La5As4P in I4/mmm by r2SCAN meta-GGA → V/N 29.4 Å^3/atom
Pb$_{5}$Pt$_{2}$ in R-3m by HISS+SOC → V/N 26.4 Å^3/atom
SnSe in I4/mmm by vdW-DF2 → V/N 34.4 Å^3/atom [measured: SnSe (Fm-3m): volume 27.27 Å³/atom (diffraction)]
CdZnTe$_{2}$ in P-4m2, -1.5% uniaxial strain along [110] by bond-order (force field) → V/N 30.5 Å^3/atom
W$_{2}$Ti$_{2}$N$_{3}$ in I4/mmm by r2SCAN meta-GGA → V/N 10.7 Å^3/atom
TiScO$_{3}$ in Pmn2$_{1}$ by HSE06 hybrid DFT → V/N 9.7 Å^3/atom
CuInTe2 in Pmn21 by r2SCAN meta-GGA → V/N 30.5 Å^3/atom [measured: CuInTe2 (I-42d): volume 29.33 Å³/atom (diffraction)]
CaSF in C2/m by SevenNet-0 (machine-learned potential) → V/N 19.5 Å^3/atom
AgTaF6 in P42/mcm by r2SCAN0+SOC → V/N 14.7 Å^3/atom [measured: volume 14.98 Å³/atom (diffraction)]
InCu$_{2}$ in C2/m by MACE-MPA-0 (machine-learned potential) → V/N 15.7 Å^3/atom
AgLiNaF$_{6}$ in P-31c by r2SCAN meta-GGA → V/N 12.6 Å^3/atom
In$_{8}$Ir$_{2}$CaSr in Pmm2 by DFT (PBEsol) → V/N 23.2 Å^3/atom
CrRbCs$_{2}$F$_{6}$ in Fm-3m by r2SCAN meta-GGA → V/N 19.3 Å^3/atom
C$_{10}$HgMn$_{2}$O$_{10}$ in P-1, at 4.5 GPa by r2SCAN+rVV10 → V/N 12.4 Å^3/atom [measured: C10HgMn2O10 (P-1) at ambient pressure: volume 16.19 Å³/atom (diffraction)]
GeSn11 in P31m by PET-OMAD-S (machine-learned potential) → V/N 33.7 Å^3/atom
NiPd$_{4}$ in I4/mmm by EAM (force field) → V/N 14.1 Å^3/atom
InPd$_{5}$La$_{4}$ in P4/mmm by r2SCAN+SOC → V/N 23.3 Å^3/atom
C$_{18}$H$_{12}$Br$_{4}$ in P-1, at 2 GPa by r2SCAN+D4 → V/N 11.2 Å^3/atom
InTi$_{4}$As$_{3}$ in P6$_{3}$/mmc, +3% biaxial strain in the (11-20) plane by r2SCAN meta-GGA → V/N 19.0 Å^3/atom
C$_{4}$H$_{9}$NO$_{4}$S in Pc by rVV10 → V/N 9.4 Å^3/atom [measured: volume 9.66 Å³/atom (133 K, diffraction)]
C9H6CrO3 in P21/m, at 1 GPa by HSE06+D3 → V/N 10.4 Å^3/atom [measured: C9H6CrO3 (P21/m) at ambient pressure: volume 11.10 Å³/atom (100 K, diffraction)]
OsAc$_{2}$NaSe$_{6}$ in Fm-3m by MS1 → V/N 25.4 Å^3/atom
Be2Zn3S5 in R3m, at 5 GPa by DFT (PBEsol) → V/N 16.3 Å^3/atom
CuSr$_{2}$O$_{3}$ in Immm, +3% biaxial strain in the (100) plane by SevenNet-0 (machine-learned potential) → V/N 15.5 Å^3/atom [measured: unstrained CuSr2O3 (Immm): volume 14.54 Å³/atom (diffraction)]